DFT results

HSE06@PBE predicts that rock salt SrS has a theoretical direct band gap of 3.996 eV. In the lab, it shows a smallest direct gap of 4.83 eV (NaCl structure, 2 K, at X).
GW (G0W0@PBE) gives TlPbI3 [Pm-3m] a theoretical direct band gap of 2.081 eV. In the lab, TlPbI3 (Cmcm) shows a band gap of 2.3 eV.
DFT (PBE) gives wurtzite ZnO [P63mc] a theoretical direct band gap of 0.718 eV. When it is measured, the band gap is 3.37 eV (powder, 10 K, photoluminescence).
GW (G0W0@PBE) gives BaTiO3 [Amm2] (biaxially strained by +2% in the (010) plane) a theoretical direct band gap of 4.119 eV. In experiments on unstrained BaTiO3 (tetragonal, P4mm), the smallest direct gap is 3.05 eV (single crystal, 298 K, from k^2 extrapolation, optical absorption edge).
PBE0@PBE gives YAl3N4 [Cmmm] a theoretical direct band gap of 3.663 eV.
WC predicts that Sr2ZrTiO6 [P4/mmm] (6 GPa) has a theoretical direct band gap of 2.477 eV.
PW91 gives Mg2HfGeO6 [R3] a theoretical direct band gap of 3.815 eV.
DFT-LDA gives a sheet of MoWS4 a theoretical direct band gap of 1.854 eV.